Ag5F12Ni2 (space group C2/m, No. 12) | r2SCAN+U (remark: without LO-TO splitting) | highest zone-center phonon frequency 443 cm-1
TlAl(SO4)2 (space group P-3m1) | r2SCAN (remark: has imaginary modes; without LO-TO splitting) | highest zone-center phonon frequency 1298 cm-1
As2Co2O8Sr (space group P-1, No. 2) | r2SCAN+U (remark: without LO-TO splitting) | highest zone-center phonon frequency 899 cm-1
ordered Mg0.5Cd0.5Se (space group R3m, No. 160) | r2SCAN+rVV10 (remark: without LO-TO splitting) | highest zone-center phonon frequency 286 cm-1
Sn4Zr5 (space group P6_3/mcm, No. 193) | r2SCAN (remark: without LO-TO splitting) | highest zone-center phonon frequency 253 cm-1
CsS4SrTa (space group P2_1/m, No. 11) | r2SCAN+rVV10 (remark: has imaginary modes; without LO-TO splitting) | highest zone-center phonon frequency 452 cm-1
K3O4V (space group I-42m, No. 121) | r2SCAN (remark: without LO-TO splitting) | highest zone-center phonon frequency 829 cm-1
Sr4HfZr3O12 (space group P-1) | r2SCAN (remark: without LO-TO splitting) | highest zone-center phonon frequency 794 cm-1
BaCrF6 (space group C2/m, No. 12) | r2SCAN+U (remark: has imaginary modes; without LO-TO splitting) | highest zone-center phonon frequency 617 cm-1
PbHfF6 (space group Cmme) | r2SCAN (remark: has imaginary modes; without LO-TO splitting) | highest zone-center phonon frequency 568 cm-1
H6K2LiN3 (space group P4_2/m, No. 84) | r2SCAN (remark: without LO-TO splitting) | highest zone-center phonon frequency 3456 cm-1
In2CrF4 (space group P2/m) | r2SCAN+U+rVV10 (remark: has imaginary modes; without LO-TO splitting) | highest zone-center phonon frequency 419 cm-1
NiCo2SiO4 (space group Cm) | r2SCAN+U (remark: without LO-TO splitting) | highest zone-center phonon frequency 929 cm-1
Mg4MnTe4S (space group I-4) | r2SCAN+rVV10 (remark: without LO-TO splitting) | highest zone-center phonon frequency 317 cm-1
NH4VO3 (space group Pbcm) | r2SCAN+rVV10 (remark: has imaginary modes; without LO-TO splitting) | highest zone-center phonon frequency 3423 cm-1
Ag2O7Te2 (space group Imma, No. 74) | r2SCAN (remark: has imaginary modes; without LO-TO splitting) | highest zone-center phonon frequency 776 cm-1
O3PbZr (space group Amm2, No. 38) | r2SCAN (remark: has imaginary modes; without LO-TO splitting) | highest zone-center phonon frequency 556 cm-1
BaO6Ta2 (space group P4/mmm, No. 123) | r2SCAN (remark: has imaginary modes; without LO-TO splitting) | highest zone-center phonon frequency 888 cm-1
Li3MnO4 (space group Pmn2_1, No. 31) | r2SCAN+U (remark: without LO-TO splitting) | highest zone-center phonon frequency 816 cm-1
CaO12Ru3 (space group R3c, No. 161) | r2SCAN (remark: has imaginary modes; without LO-TO splitting) | highest zone-center phonon frequency 972 cm-1
Ca2I6Sn (space group P-31m, No. 162) | r2SCAN+rVV10 (remark: without LO-TO splitting) | highest zone-center phonon frequency 194 cm-1
F4Ti (space group P-1, No. 2) | r2SCAN+rVV10 (remark: without LO-TO splitting) | highest zone-center phonon frequency 785 cm-1
CuO4PTl (space group C2/c, No. 15) | r2SCAN (remark: without LO-TO splitting) | highest zone-center phonon frequency 1139 cm-1
CsPbVO4 (space group P21/m) | r2SCAN (remark: without LO-TO splitting) | highest zone-center phonon frequency 878 cm-1
Cr2NiS4 (space group C2/m, No. 12) | r2SCAN (remark: without LO-TO splitting) | highest zone-center phonon frequency 379 cm-1
F6HfMn (space group R-3, No. 148) | r2SCAN+U (remark: without LO-TO splitting) | highest zone-center phonon frequency 642 cm-1
In2MgO6Ti (space group R3, No. 146) | r2SCAN (remark: without LO-TO splitting) | highest zone-center phonon frequency 676 cm-1
Ga6MnSm2 (space group Fm-3m, No. 225) | r2SCAN (remark: without LO-TO splitting) | highest zone-center phonon frequency 253 cm-1
VOBr2 (space group Immm) | r2SCAN+U+rVV10 (remark: has imaginary modes; without LO-TO splitting) | highest zone-center phonon frequency 340 cm-1
Na3O11P3Th (space group P-1, No. 2) | r2SCAN (remark: without LO-TO splitting) | highest zone-center phonon frequency 1200 cm-1
NbS2 (space group R-3m, No. 166) | r2SCAN+rVV10 (remark: has imaginary modes; without LO-TO splitting) | highest zone-center phonon frequency 400 cm-1; vs lab value: NbS2 (3-layer polytype, R3m): highest zone-centre phonon 450 cm⁻¹ (Raman spectroscopy)
Sb2Se2Te (space group R-3m, No. 166) | r2SCAN+rVV10 (remark: without LO-TO splitting) | highest zone-center phonon frequency 195 cm-1